Simulation summary

* Na<sub>2</sub>Zn<sub>2</sub>CSe in P4mm, +1.2% [001] uniaxial strain: GGA-PBEsol cell volume per atom 17.4 A^3/atom
* Zr6FeTe2 in P-62m: LDA average DOS within approximately ±0.2 eV of the Fermi level 0.903 states/eV per atom
* wurtzite AlN in P63mc: PET-MAD-S 1.6 (machine-learned potential) formation enthalpy -1.65 eV atom⁻¹; vs expt.: formation enthalpy = -76.1 kcal/mol (298 K, dissociation pressure)
* HfGeSi<sub>4</sub>N<sub>8</sub> in Pm, under biaxial strain of -2.4% in the (001) plane: GGA-PBEsol cell volume per atom 11.3 A^3/atom
* cesium fluoride in F-43m: GGA-PBEsol G<sub>H</sub> 2.18 GPa, Young's modulus E in the Hill approximation 6.29 GPa, total energy with respect to the NaCl-type structure 64.34 meV atom⁻¹, Poisson's ratio (Voigt–Reuss–Hill average) 0.440, v<sub>L</sub> (polycrystal) 2.352 km s⁻¹; vs expt.: CsF (Fm-3m): Poisson's ratio = 0.318 (Voigt-Reuss-Hill average of Haussühl's measured elastic constants); CsF (NaCl structure, Fm-3m): shear modulus = 9.61 GPa (polycrystal, 298 K, Voigt-Reuss-Hill average of single-crystal constants, from single-crystal elastic constants), Young's modulus = 25.41 GPa (polycrystal, 298 K, Voigt-Reuss-Hill average of single-crystal constants, from single-crystal elastic constants)
* LiPdGa<sub>2</sub> in Fm-3m, at 10 GPa: PET-OMat-S (machine-learned potential) cell volume per atom 13.4 A^3/atom; vs expt.: LiPdGa2 (Fm-3m) at ambient pressure: volume = 13.87 Å³/atom (diffraction)
* Lu2Bi2AsCl in P3m1, at 1 GPa: r2SCAN+D3(BJ) a-axis lattice constant 3.820 angstrom, lattice parameter c 25.96 angstrom, ρ 8.891 g/cc, average distance from each atom to its closest neighbor 2.919 angstrom, shortest Bi nearest-neighbour distance 2.815 angstrom, longest Bi bond length in the first coordination shell 3.820 angstrom
* ZrAgTeSe in R3m, at 4 GPa: GGA-PBEsol cell volume per atom 21.7 A^3/atom